Simulation summary

1. Co4CuRu3 (Cm, No. 8): hybrid DFT (HSE06) density of states within about 0.4 eV of the Fermi level 0.495 states/eV per atom, spin polarisation near the Fermi level -20.30 %, largest spin moment on one atom 2.148 μB
2. LiNbO3-type MgO3Ti (R3c, No. 161), Ir-on-Ti substitution, doped with 25% iridium: GW (G₀W₀@r²SCAN) calculated gap between filled and empty levels 0.935 eV
3. Rb2PdF6 (Fm-3m), (111) surface, 14.8 Å film: r²SCAN+D3(BJ)-ATM calculated smallest direct gap 2.801 eV
4. TaSn2S6 (C2/m): DFT (r2SCAN) (remark: doubtful: it includes the strain energy of another functional's geometry) formation energy -0.70 eV/atom
5. In5LaRh6 (Cmmm, No. 65): MACE-MPA-0 (machine-learned potential) volume 17.9 Å³/atom
6. MnPd3S4 (P42/m, No. 84): hybrid DFT (HSE06) magnetic moment 0.61 μB/atom
7. Cd8S5SeTe2 (Pmm2, No. 25): SevenNet-0 (machine-learned potential) bulk modulus 44 GPa
8. BiF6Rb (R-3, No. 148): DFT (r2SCAN) volume 16.7 Å³/atom [expt.: volume = 16.93 Å³/atom (diffraction)]